DFT results

Calculations on a two-dimensional structure of rhombohedral bismuth triselenide (R3̄m) (3-layer-thick film) with r2SCAN+rVV10 yield a valence band maximum below the vacuum level of 5.7 eV.
Calculations on the (010) surface plane of Cs₄PdNiSb₄ (C2/m) (slab thickness = 7.6 Å) with DFT-PBEsol (remark: doubtful: the cells may differ in a second way, such as a distortion that only some of them made, so their differences needn't come from the stated change) yield a valence band maximum below the vacuum level of 2.4 eV.
With DFT-PBEsol, we obtain for the (001) surface plane of rutile germanium oxide (P4₂/mnm) (slab thickness = 7.2 Å) a valence band maximum below the vacuum level of 7.0 eV.
With HSE06@PBE, we obtain for a two-dimensional structure of BiSbSeTe₂ (Pm) (2-layer-thick film) (remark: doubtful) a valence band maximum below the vacuum level of 5.0 eV.
Calculations on a (100)-oriented film of BaHCl (barium hydride chloride) (thickness ~9 Å, Ca replacing the outermost Ba atoms) with HSE06@PBE yield a valence band maximum below the vacuum level of 6.7 eV.
With DFT-HSE06, we obtain for a sheet of Sn3SeS5 (R3) (1 layer) (remark: doubtful) a valence band maximum below the vacuum level of 7.2 eV.
With rev-vdW-DF2, we obtain for a two-dimensional structure of SnBiSbTe₄ (R3m) (2-layer-thick film) (remark: doubtful) a valence band maximum below the vacuum level of 5.0 eV.
Calculations on the (001) surface plane of rutile hafnium dioxide (P4₂/mnm) (slab thickness = 4.8 Å) with DFT-PBE yield a valence band maximum below the vacuum level of 4.8 eV.
With PBE+D3(BJ), we obtain for a two-dimensional structure of ordered Mg₀.₅Cd₀.₅Cl₂ (C2/m) (2-layer-thick film) a valence band maximum below the vacuum level of 7.9 eV.
Calculations on the (112̄0) surface plane of ordered PbS₀.₅Se₀.₅ (P3m1) (slab thickness = 8.4 Å) with DFT-PBEsol yield a valence band maximum below the vacuum level of 4.5 eV.
With rSCAN, we obtain for the (010) surface of Cd3ZnSe4 (Cm) (10.5 Å film) a valence band maximum below the vacuum level of 6.1 eV.
With DFT-PBE, we obtain for the (110) surface plane of ordered Si₀.₅Sn₀.₅ (F4̄3m) (10.7 Å thick hydrogen-passivated film) a valence band maximum below the vacuum level of 4.6 eV.
Calculations on the (101̄0) surface plane of 4H-silicon carbide (10.7 Å thick hydrogen-passivated film) with DFT-r2SCAN yield a valence band maximum below the vacuum level of 5.2 eV.
Calculations on the (010) surface plane of BaAg₂SnSe₄ (I222) (slab thickness = 3.9 Å) with r2SCAN+rVV10 yield a valence band maximum below the vacuum level of 5.9 eV.
Calculations on a two-dimensional structure of ordered InTe₀.₅Se₀.₅ (Cm) (1 ML) with PBE+D3 (remark: doubtful) yield a valence band maximum below the vacuum level of 5.6 eV.
With DFT-PBE, we obtain for the (110) surface plane of zinc-blende Sn₀.₅Ge₀.₅ (6.6 Å thick hydrogen-passivated film) a valence band maximum below the vacuum level of 4.7 eV.
Measurements on SiO2 (amorphous) find an ionisation energy of 9.4 eV. Calculations on the (0001) surface plane of quartz (silicon dioxide) (P3₂21) (slab thickness = 5.5 Å) with DFT-PBEsol yield a valence band maximum below the vacuum level of 8.3 eV.
With DFT-HSE06, we obtain for Se substituting for S in a sheet of ZrS2 (1 in 24) a valence band maximum below the vacuum level of 6.9 eV.
As measured, GeSe (orthorhombic layered, Pnma) has an ionisation energy of 5.48 eV (XPS). With PBE0@PBE, we obtain for a two-dimensional structure of α-germanium monoselenide (Pnma) (2-layer-thick film) a valence band maximum below the vacuum level of 5.1 eV.
With PBE+D4, we obtain for the (112̄0) surface plane of ordered Hg₀.₅Cd₀.₅S₀.₅Te₀.₅ (R3m) (slab thickness = 8.9 Å) a valence band maximum below the vacuum level of 5.4 eV.
Calculations on a two-dimensional structure of PtS₂ (platinum(IV) sulfide) (P3̄m1) (3-layer-thick film) with PBE+D3(BJ) yield a valence band maximum below the vacuum level of 5.4 eV.
With DFT-PBE, we obtain for the (010) surface plane of AlBN₂ (Cm) (slab thickness = 5.3 Å) a valence band maximum below the vacuum level of 5.0 eV.
With DFT-PBE, we obtain for the (100) surface plane of InGa₂P₂As (Imm2) (slab thickness = 6.1 Å) a valence band maximum below the vacuum level of 5.2 eV.
When MgO (Fm-3m) is measured, the ionisation energy is 9.1 eV (UPS). With DFT-PBEsol, we obtain for the (110) surface of MgO (Fm-3m) (10.4 Å film) a valence band maximum below the vacuum level of 4.7 eV.
Calculations on the (112̄0) surface plane of ordered Cd₀.₅Zn₀.₅Se₀.₅Te₀.₅ (R3m) (slab thickness = 8.6 Å) with DFT-r2SCAN yield a valence band maximum below the vacuum level of 5.7 eV.
With PBE+D3(BJ), we obtain for the (112̄0) surface plane of CuPt-ordered In₀.₅Ga₀.₅As (slab thickness = 12.5 Å) a valence band maximum below the vacuum level of 4.9 eV.
As measured, HgSe (F-43m) has an ionisation energy of 5.8 eV (photoelectric threshold). With DFT-PBEsol, we obtain for the (101̄0) surface plane of cinnabar-type mercuric selenide (P3₁21) (slab thickness = 13.5 Å) a valence band maximum below the vacuum level of 5.6 eV.
Calculations on the (001) surface plane of α-sodium trioxovanadate(V) (slab thickness = 8.4 Å) with DFT (LDA) yield a valence band maximum below the vacuum level of 6.8 eV.
Calculations on the (11-20) surface of KYS2 (R-3m) (6.1 Å film) with DFT-PBE yield a valence band maximum below the vacuum level of 4.3 eV.
Calculations on a two-dimensional structure of ordered HfS₀.₅SeTe₀.₅ (Pm) (2-layer-thick film) with rev-vdW-DF2 (remark: doubtful) yield a valence band maximum below the vacuum level of 5.0 eV.
With DFT-PBE, we obtain for the (010) surface plane of ordered Ga₀.₇₅Al₀.₂₅As₀.₅P₀.₅ (Cm) (slab thickness = 9.8 Å) a valence band maximum below the vacuum level of 5.2 eV.
Calculations on the (100) surface plane of tetragonal zirconium oxide (slab thickness = 9.0 Å) with DFT-PBEsol yield a valence band maximum below the vacuum level of 5.1 eV.